DFT results

WMoIrRh [Pmmm]
functional: PET-OMat-S (machine-learned potential)
volume: 15.0 Å³/atom

Ta7Au6 [R-3m]
functional: PET-OMAD-S (machine-learned potential)
volume: 17.4 Å³/atom

C7H7BrN2S [P-1], pressurized to 1 GPa
functional: PET-OMat-S+D3(BJ) (machine-learned potential)
volume: 10.7 Å³/atom
experiment: C7H7BrN2S (P-1) at ambient pressure: volume = 11.90 Å³/atom (100 K, diffraction)

Pb4V3O10 [I4/mmm]
functional: r2SCAN meta-GGA
volume: 12.5 Å³/atom